Simulation summary

We ran LDA on ordered HgSe0.2Te0.8 (I-4m2, #119) (sheared by +1.8% between the [001] and [110] axes) and found that its theoretical E_gap is 0.00 eV.
We ran HSE06 on VTe2 (Pnnm, #58) (keeping the MnTe2 lattice) and found that its theoretical E_gap is 0.00 eV.
We ran B3LYP on ordered InSe0.5S0.5 (P-6m2, #187) (+2% biaxial strain parallel to (0001), zero out-of-plane strain) and found that its theoretical E_gap is 1.28 eV.
When MoRuIrO6 (P3m1, #156) is calculated with HSE06, the theoretical E_gap is 0.00 eV.
We ran optPBE-vdW on ScFe2AlO6 (P4/mmm, #123) and found that its theoretical E_gap is 0.00 eV.
We ran PBEsol on Mg6Cd2Zn4Te3S9 (Pm, #6) and found that its theoretical E_gap is 0.40 eV.
When Fe3Au2 (P4/mmm, #123) is calculated with HSE06, the theoretical E_gap is 0.00 eV.
When SrO2 (Pnma, #62) is calculated with PBEsol, the theoretical E_gap is 2.51 eV.
We ran r²SCAN-L on Mg2Hf2SbAs (Cmcm, #63) (+0.5% biaxial strain parallel to (001)) and found that its theoretical E_gap is 0.00 eV.
We ran HSE06 on FeGe2 (P4/mmm, #123) (spin-unpolarized) and found that its theoretical E_gap is 0.00 eV. In the lab, FeGe2 (I4/mcm) shows a band gap of 0 eV (metallic, no gap).
When Al8C2S7O (Cm, #8) (-1.5% biaxial strain parallel to (010)) is calculated with r²SCAN, the theoretical E_gap is 2.59 eV.
We ran HSE06+D3 on C20H8O2 (P21/c, #14) and found that its theoretical E_gap is 2.52 eV.
We ran PBEsol on PdGa6 (P4/mmm, #123) and found that its theoretical E_gap is 0.00 eV.
When Cu2ZnGeTe4 (I-4) (at 6 GPa) is calculated with HSE06, the theoretical E_gap is 0.66 eV.
We ran LDA on Ta4SiC2P (P-6m2, #187) and found that its theoretical E_gap is 0.00 eV.
When CsCuCoS2 (I-4m2) (+4.5% uniaxial strain along [001]) is calculated with PBEsol, the theoretical E_gap is 0.00 eV.
When AgAlTe2 (Amm2, #38) is calculated with HSE06, the theoretical E_gap is 0.00 eV. In the lab, AgAlTe2 (I-42d) shows a band gap of 2.3 eV.
When Hf2C3 (Cmcm, #63) is calculated with PBEsol, the theoretical E_gap is 0.00 eV.
When BeHgC2N4 (C222) is calculated with mBEEF, the theoretical E_gap is 1.88 eV.
When CuO2F (C2221, #20) is calculated with HSE06+D3(BJ) (remark: doubtful), the theoretical E_gap is 0.44 eV.
When PbZn3SSe3 (Pmm2, #25) (uniaxial [010] strain of +0.5%) is calculated with MN12-SX, the theoretical E_gap is 1.34 eV.
When ordered Cd0.5Hg0.5Te (P4/mmm, #123) is calculated with PBEsol, the theoretical E_gap is 0.00 eV.
We ran r²SCAN on Pb3SnSe4 (R-3m, #166) and found that its theoretical E_gap is 0.36 eV.
When Sr2CdGeN (P21/m, #11) (-2% biaxial strain parallel to (001)) is calculated with LDA, the theoretical E_gap is 0.00 eV.
When CuGa4AlTe8 (P-42m, #111) (uniaxial [001] strain of +3%) is calculated with WC, the theoretical E_gap is 0.23 eV.
When HfRhNiZn (I-4m2, #119) is calculated with PBEsol, the theoretical E_gap is 0.00 eV.
When Sr3Hg2P4 (C2/m, #12) is calculated with PBEsol, the theoretical E_gap is 0.00 eV.
When K2MnGeF6 (R-3, #148) (all spins aligned parallel) is calculated with mBEEF, the theoretical E_gap is 2.93 eV.
When TiZr2N (Immm, #71) is calculated with rMS-RPBEl, the theoretical E_gap is 0.00 eV.
We ran HSEsol on HfNbZr2Ti4As4 (Amm2, #38) and found that its theoretical E_gap is 0.00 eV.
We ran r²SCAN on B20 PdAl and found that its theoretical E_gap is 0.00 eV.
We ran SOGGA on Rb2I3BrF2 (Pmm2) and found that its theoretical E_gap is 1.07 eV.